We ran GGA-PBE on α-anhydrous zinc sulfate and found that its lattice parameter along the a axis is 8.702 Å, its cell parameter along the b axis is 6.835 Å, its c lattice constant is 4.845 Å, its crystal density is 3.721 g/cm^3, its mean nearest-neighbour distance is 1.572 Å and its min. Zn–1NN distance is 1.990 Å. Measurements on it find a = 8.58, b = 6.73, c = 4.77 Å (diffraction, on the paper's own axes) and a density of 3.8 g/cm³ (orthorhombic, 298 K).